Calculated properties

crystal, space group, measured, functional, V/N [Å3/atom]
orthorhombic magnesium selenate (MgSeO4), Pnma, -, r2SCAN, 12.4
tetragonal SrMgO2, P4/mmm, -, r2SCAN, 14.0
triclinic Pm15BiSe8O48, P1, -, r2SCAN, 13.0
monoclinic Gd7V8MoF48, C2/m, -, r2SCAN+U, 16.7
tetragonal Ag2MgGeTe4, I-4, -, HSE06, 32.1
TlBSe3, Cc, volume 24.00 Å³/atom (diffraction), r2SCAN+rVV10, 24.0
SrPd5Se, P4/mmm, -, r2SCAN, 18.0
orthorhombic Ca23Hf4MoO32, Cmmm, -, r2SCAN, 14.3
orthorhombic Mn4Fe3Al, Fmmm, -, r2SCAN, 12.6
tetragonal HfVAs, I4/mmm, -, r2SCAN, 16.3
monoclinic Y5Zn2, C2/c, -, r2SCAN, 28.1
rhombohedral Pb7ZnSn24Te32, R3m, -, HSEsol, 31.7
rhombohedral Sc3MgIr4, R-3m, -, r2SCAN, 16.1
tetragonal ordered Hg0.8Zn0.2Te0.2S0.8, I-4m2, -, r2SCAN+rVV10, 25.9
orthorhombic Hf3FeN, Cmcm, -, r2SCAN, 15.5
L10 CoPt, -, volume 13.34 Å³/atom (diffraction), r2SCAN, 13.4
triclinic Y16Bi15MnO48, P1, -, r2SCAN, 15.6
Cs2S3, Cmc21, volume 34.21 Å³/atom (diffraction), r2SCAN+rVV10, 33.4
Sr2As, I4/mmm, -, r2SCAN+rVV10, 32.3
cubic Gd4Sb3, I-43d, -, r2SCAN+rVV10, 28.4
stannite CuZn2InS4, I-42m, -, HSE06, 20.7
tetragonal ordered Mg0.5Hg0.5S, I-42d, -, HSE06, 24.2
orthorhombic LaPd3Pt2, Cmmm, -, r2SCAN, 18.5
LaSc17Ir6O36, P1, -, r2SCANh, 11.9